First-principles data

B2 TiRu in Pm-3m
functional: r2SCAN-L
volume: 14.6 Å³/atom
lab value: volume = 14.47 Å³/atom (diffraction)

iron trigallide in #136
functional: r2SCANh
calculated least direct gap: 1.53 eV